Within DFT (PBEsol), a (10$\bar{1}$0)-oriented 4H-elemental silver surface (P6$_{3}$/mmc) (9.9 Å thick layer) is found to have a density of states within about 0.2 eV of the Fermi energy of 0.286 states/eV per atom.
In experiments on Fe3Ga (Pm-3m), a = 3.701 Å (diffraction). L12 Fe$_{3}$Ga (Pm$\bar{3}$m) was studied in DFT (PBEsol), where its lattice parameter a equals 3.598 angstrom, its mass density equals 8.456 g cm⁻³, its average nearest-neighbor distance equals 2.544 angstrom and its separation of the closest pair of atoms equals 2.544 angstrom.
In the lab, GeS (Pnma) shows a smallest direct gap of 1.59 eV (single crystal, 295 K, photoreflectance). Within DFT (LDA), orthorhombic germanium monosulfide is found to have a calculated E$_{g}$ (direct) of 1.021 eV.
Within PBE+D3(BJ), an atomically thin sheet of 12R-lead(II) iodide (thickness 1 layer) is found to have a valence band maximum below the vacuum level of 6.3 eV.
Within MACE-MPA-0 (machine-learned potential), cubic Rb$_{2}$BiAsO$_{6}$ (Fm$\bar{3}$m) is found to have a volume per atom of 15 A^3/atom.
The (001) surface of rock-salt TaC (Fm-3m) (6.7 Å film) was studied in DFT (PBEsol), where its density of states within about 0.2 eV of the Fermi energy equals 0.352 states/eV per atom.
Within PBE0@PBE, an I atom occupying a S lattice site (I$_{\mathrm{S}}$) (site 3 of 4) in a sheet of Mo$_{3}$S$_{4}$Se$_{2}$ (substitution level 1/12) (remark: doubtful) is found to have a valence band maximum below the vacuum level of 4.6 eV.
Within DFT (PBEsol), a neutral Zn self-interstitial (Zn$_{\mathrm{i}}$) in tetragonal ordered ZnS$_{0.5}$Se$_{0.5}$ (P$\bar{4}$m2) (32-atom simulation cell, with respect to the elemental phases) (remark: doubtful: it includes the strain energy of another functional's geometry) is found to have a formation enthalpy of 2.8 eV.
A N atom occupying an O lattice site (N$_{\mathrm{O}}$) in tetragonal Y$_{2}$BiO$_{2}$ (I4/mmm) (at a (001) biaxial strain of -0.75% (ordered structure's axes), site fraction 1/10) was studied in SevenNet-0 (machine-learned potential), where its ΔE$_{sub}$ equals 3.8 eV.
An atomically thin sheet of monoclinic ordered Hf$_{0.5}$Zr$_{0.5}$S$_{2}$ (C2/m) (2L) was studied in rev-vdW-DF2, where its valence band maximum below the vacuum level equals 6.5 eV.
The (111) surface of antifluorite Rb2S (Fm-3m) (9.0 Å film) was studied in DFT (PBE), where its conduction band minimum below the vacuum level equals 1.2 eV.
Within PBE+D3(BJ), a neutral vacancy on the Se sublattice (V$_{\mathrm{Se}}$) (site 1 of 2) in trigonal Hf$_{3}$S$_{4}$Se$_{2}$ (P3m1) (periodic cell with 36 atoms) (remark: doubtful: the moment doesn't fit the electron count, so bands are partly filled on this k-mesh) is found to have a calculated electronic gap between occupied and empty levels of 0.000 eV.
Within PET-OMAD-S (machine-learned potential), a (010)-oriented monoclinic ordered Ga$_{0.6}$Al$_{0.4}$As$_{0.2}$Sb$_{0.8}$ surface (Cm) (6.4 Å thick layer) is found to have a surface energy σ of 0.6 J m⁻².
Within MACE-MPA-0 (machine-learned potential), a C atom occupying an O lattice site (C$_{\mathrm{O}}$) (site 1 of 3) in hexagonal BaAl$_{5}$O$_{9}$ (P6$_{3}$/mmc) (substitution level 1/18) is found to have a ΔE$_{sub}$ of 8.0 eV.
Experiment gives GaSe (phase not stated) an electron affinity of 3.35 eV. An atomically thin sheet of beta-gallium(II) selenide (thickness 1 layer) was studied in DFT (LDA), where its conduction band minimum below the vacuum level equals 4.2 eV.
tetragonal Na$_{2}$Li$_{4}$MnCl$_{8}$ (I4/mmm) was studied in r²SCAN+rVV10, where its enthalpy of formation equals -2.0 eV per atom.
Within HSE06@PBE, the (001) surface of GeSi3 (P2/m) (6.8 Å film, hydrogen-capped) is found to have a valence band maximum below the vacuum level of 5.0 eV.
In the lab, Al2O3 (phase not stated) shows a mean surface energy of 0.905 J/m² (polycrystal). Within DFT (LDA), a (001)-oriented theta-aluminum oxide surface (21.7 Å thick layer) is found to have a surface energy σ of 1.9 J m⁻².
Within DFT (PBEsol), a neutral Al-on-P antisite in Pt5AlP (P4/mmm) (28-atom cell, from the pure elements) is found to have a formation enthalpy of -0.3 eV.
Within DFT (PBEsol), cubic ordered Al$_{0.75}$In$_{0.25}$Sb (P$\bar{4}$3m) is found to have an enthalpy of formation of -0.1 eV per atom.
Within CHGNet 0.3.0 (machine-learned potential), a (111)-oriented vacancy-ordered double perovskite cesium hexaiodoplatinate surface (13.0 Å thick layer) is found to have a surface energy σ of 0.0 J m⁻².
The (100) surface of GeSiO4 (Pmn21) (8.3 Å film) was studied in DFT (PBE) (remark: doubtful: it includes the strain energy of another functional's geometry), where its surface energy σ equals 1.9 J m⁻².
As measured, FeSi (P213) has a formation enthalpy of -0.409 eV/atom (298 K). Within DFT (PBE), epsilon-iron monosilicide is found to have an enthalpy of formation of -0.5 eV per atom.
monoclinic ordered Ge$_{0.75}$Si$_{0.25}$O$_{2}$ (C2) was studied in mBJ, where its calculated electronic band gap equals 6.5 eV.
a (101)-oriented tetragonal NaMgAs surface (P4/nmm) (11.2 Å thick layer) was studied in rev-vdW-DF2 (remark: doubtful: it includes the strain energy of another functional's geometry), where its surface energy σ equals 0.9 J m⁻².
Within LAK, hexagonal Zr$_{6}$FeS$_{2}$ (P$\bar{6}$2m) is found to have a volume per atom of 19 A^3/atom.
Within LAK, an atomically thin sheet of PbBi$_{2}$Te$_{4}$ is found to have a direction-averaged hole mass m$_{h}$ (harmonic mean) of 0.271 m₀.
A neutral vacancy on the Zn sublattice (V$_{\mathrm{Zn}}$) in rhombohedral zinc germanium nitride (R3m) ((0001) biaxial strain ε = -0.8% (indexed on the ordered crystal's axes), 28 atoms per cell, elemental reference states) was studied in MACE-MPA-0+D3(BJ) (machine-learned potential), where its formation enthalpy equals 3.9 eV.
a (11$\bar{2}$0)-oriented hexagonal NaSnN surface (P6$_{3}$mc) (8.3 Å thick layer) was studied in DFT (PBEsol), where its valence band maximum below the vacuum level equals 3.5 eV.
Within DFT (PBEsol), a (110)-oriented cubic sodium sulphide surface (9.3 Å thick layer) (remark: doubtful: it includes the strain energy of another functional's geometry) is found to have a surface energy σ of 0.4 J m⁻².
An atomically thin sheet of ordered GaSe$_{0.625}$Te$_{0.375}$ was studied in MS2 (remark: doubtful), where its conduction band minimum below the vacuum level equals 3.8 eV.
A Sn atom occupying a Ga lattice site (Sn$_{\mathrm{Ga}}$) (next to 4 P) in trigonal ordered In$_{0.5}$Ga$_{0.5}$P$_{0.5}$Sb$_{0.5}$ (P3m1) (25% Sn doping) was studied in DFT (r2SCAN) (remark: doubtful), where its total magnetization of the cell equals 0.116 μB and its maximum local spin moment equals 0.036 μB.